| Formula | Symmetry | System | Functional | Remark | Result | observed |
|---|---|---|---|---|---|---|
| hexagonal Ca3PBi | P-6m2, No. 187 | - | r2SCAN | - | V/N 36.5 A^3/atom | - |
| CuH | P63mc | - | PBE | - | V/N 8.0 A^3/atom | volume 8.36 Å³/atom (diffraction) |
| IrPt7Si8 | Pm | - | PET-OMat-S (machine-learned potential) | - | V/N 15.2 A^3/atom | - |
| tetragonal AgGeAs | P42/mmc, No. 131 | - | PET-OMAD-S (machine-learned potential) | without LO-TO splitting | top zone-centre optical mode 284 cm^-1 | - |
| hexagonal La2O3 | - | under +2.25% shear between [1-100] and [11-20] | LDA | - | theoretical Eg 3.71 eV | unstrained La2O3 (P-3m1): band gap 5.5 eV (optical edge) |
| tetragonal Al2CuNi | P4/mmm, No. 123 | (001) in-plane biaxial strain of +3.6%, no out-of-plane cell relaxation | MACE-MPA-0 (machine-learned potential) | - | lowest zone-centre optic mode frequency (negative when imaginary) 104.5 cm^-1 | - |
| tetragonal VCa2O3F | P4/nmm, No. 129 | - | PBE+U | - | V/N 13.3 A^3/atom | - |
| tetragonal TiWO4 | I-4m2, No. 119 | +2% biaxial strain parallel to (001) | SCAN | - | density of states within about 0.2 eV of the Fermi energy 0.396 states/eV per atom | - |